Calculated properties

Crystal; Symmetry; System; Theory; Remark; Result; experimental value
MnP-type WP; Pnma; +1.5% uniaxial strain along [010], other dimensions held; DFT-PBEsol; -; "density of states within about 0.2 eV of the Fermi level 0.402 states/eV per atom; energy relative to the unstrained cell 3.195 meV/atom; uniaxial stress, positive in tension 4.813 GPa"; -
orthorhombic Pd3Mg; Pmmn; at 12 GPa; DFT-r2SCAN; -; density of states within about 0.2 eV of the Fermi level 0.637 states/eV per atom; -
CaEuFe4Si4; Cmmm; -1% biaxial strain in the (010) plane; DFT-PBEsol; -; "density of states within about 0.2 eV of the Fermi level 1.263 states/eV per atom; spin polarisation near the Fermi level 2.11 %; largest spin moment on one atom 6.553 μB; energy relative to the unstrained cell 1.527 meV/atom; mean in-plane stress, positive in tension -1.706 GPa"; -
Mo2CrRhN; P4/mmm; -; TPSS; -; "density of states within about 0.2 eV of the Fermi level 0.808 states/eV per atom; spin polarisation near the Fermi level -7.50 %; largest spin moment on one atom 1.566 μB"; -
tetragonal Ni5Os4; I4/mmm; -; DFT-r2SCAN; -; "density of states within about 0.2 eV of the Fermi level 1.160 states/eV per atom; shear modulus (Hill average) 135.2 GPa; Young's modulus (Hill average) 351.8 GPa; elastic constant C11 498.1 GPa; elastic constant C12 142.5 GPa; elastic constant C13 226.6 GPa"; -
hexagonal Bi5Ta3In; P6/mmm; -; DFT-PBEsol; -; density of states within about 0.2 eV of the Fermi level 0.541 states/eV per atom; -
A15 V3Ge; Pm-3n; +1.5% uniaxial strain along [110]; BLYP; -; density of states within about 0.2 eV of the Fermi level 1.562 states/eV per atom; -
trigonal CoIrRu4; P3m1; -0.8% uniaxial strain along [11-20]; DFT-r2SCAN; -; "density of states within about 0.2 eV of the Fermi level 0.851 states/eV per atom; spin polarisation near the Fermi level 0.81 %; largest spin moment on one atom 1.829 μB"; -
tetragonal Al3Rh2Fe; P4/mmm; +3.6% shear strain between [100] and [001]; rSCAN; -; density of states within about 0.2 eV of the Fermi level 0.360 states/eV per atom; -
tetragonal RhCaN; P42/mmc; -; TPSS; -; density of states within about 0.2 eV of the Fermi level 0.476 states/eV per atom; -
orthorhombic AuEu; Cmcm; -; EV93; -; "density of states within about 0.2 eV of the Fermi level 1.153 states/eV per atom; mean Fermi velocity 2.529 10⁵ m/s; spin polarisation near the Fermi level 60.03 %; largest spin moment on one atom 6.642 μB"; -
tetragonal InHg2Y2; P4/mbm; -; DFT-HSE06; -; density of states within about 0.2 eV of the Fermi level 0.460 states/eV per atom; -
tetragonal PdIr5; P4/mmm; on the lattice of Pt5Pd; r2SCAN+rVV10; -; density of states within about 0.2 eV of the Fermi level 1.103 states/eV per atom; -
tetragonal Co4Ag; I4/m; -; DFT-r2SCAN; -; "density of states within about 0.2 eV of the Fermi level 0.784 states/eV per atom; spin polarisation near the Fermi level -68.71 %; largest spin moment on one atom 1.887 μB"; -
orthorhombic CoPt2W; Cmcm; -; AM05; -; "density of states within about 0.2 eV of the Fermi level 0.913 states/eV per atom; spin polarisation near the Fermi level -33.67 %; largest spin moment on one atom 0.419 μB"; -
rhombohedral GaCu2La; R-3m; -; LAK; -; "density of states within about 0.2 eV of the Fermi level 0.642 states/eV per atom; mean Fermi velocity 4.509 10⁵ m/s"; -
hexagonal SnFe3; P63/mmc; -; TM; -; "density of states within about 0.2 eV of the Fermi level 0.597 states/eV per atom; spin polarisation near the Fermi level -0.79 %; largest spin moment on one atom 2.299 μB"; ordered moment = 2.27 μB (single crystal, for Fe, 2 K, SQUID saturation magnetisation per Fe)
PtCo2CuRuAl5; Cm; -3% uniaxial strain along [010]; DFT-r2SCAN; -; "density of states within about 0.2 eV of the Fermi level 0.525 states/eV per atom; energy relative to the unstrained cell 8.483 meV/atom; uniaxial stress, positive in tension -6.256 GPa"; -
cubic Nb; Pm-3n; -; DFT-r2SCAN; -; "density of states within about 0.2 eV of the Fermi level 1.390 states/eV per atom; shear modulus (Hill average) 7.64 GPa; Young's modulus (Hill average) 22.57 GPa; elastic constant C11 178.4 GPa; elastic constant C12 167.6 GPa; elastic constant C44 9.66 GPa"; "Nb (Im-3m): shear modulus = 37.7 GPa; Nb (bcc, Im-3m): Young's modulus = 110 GPa"
tetragonal Au3RuMg4; P4/mmm; -; DFT-PBEsol; -; density of states within about 0.2 eV of the Fermi level 0.579 states/eV per atom; -
tetragonal PtPbN; P42/mmc; -; DFT (LDA); -; "density of states within about 0.2 eV of the Fermi level 0.346 states/eV per atom; shear modulus (Hill average) 21.25 GPa; Young's modulus (Hill average) 60.03 GPa; elastic constant C11 316.9 GPa; elastic constant C12 92.52 GPa; elastic constant C13 94.11 GPa"; -
cubic Pd5Ca; F-43m; on the lattice of SrPd5; DFT-r2SCAN; -; density of states within about 0.2 eV of the Fermi level 0.686 states/eV per atom; -
rhombohedral ordered Mg0.8Hg0.2Te; R-3m; -; BLYP; -; density of states within about 0.2 eV of the Fermi level 0.211 states/eV per atom; -
Al2B2P3As; P3m1; -; DFT-PBEsol; -; "density of states within about 0.2 eV of the Fermi level 0.085 states/eV per atom; shear modulus (Hill average) 53.86 GPa; Young's modulus (Hill average) 137.3 GPa; elastic constant C11 166.2 GPa; elastic constant C12 61.12 GPa; elastic constant C13 47.13 GPa"; -
Pb2GeSi; R3m; -; DFT-PBEsol; -; density of states within about 0.2 eV of the Fermi level 0.234 states/eV per atom; -
monoclinic Al2InMg2; P2/m; -; DFT (LDA); doubtful; density of states within about 0.2 eV of the Fermi level 0.374 states/eV per atom; -
Mg3CuN; Pm-3m; -; WC; -; density of states within about 0.2 eV of the Fermi level 0.286 states/eV per atom; -
Lu3CP; Cmcm; -; BLYP; -; density of states within about 0.2 eV of the Fermi level 0.755 states/eV per atom; -
cubic Au7Ir; Fm-3m; -; DFT (LDA); -; density of states within about 0.2 eV of the Fermi level 0.576 states/eV per atom; -
AuSn4InSb4; P2; -1% uniaxial strain along [001]; DFT-HSE06; doubtful; density of states within about 0.2 eV of the Fermi level 0.423 states/eV per atom; -
trigonal In3Pd2; P-3m1; -1% biaxial strain in the (10-10) plane; vdW-DF2; -; density of states within about 0.2 eV of the Fermi level 0.313 states/eV per atom; -
tetragonal AuMgBa; P4/nmm; -; DFT (LDA); -; density of states within about 0.2 eV of the Fermi level 0.707 states/eV per atom; -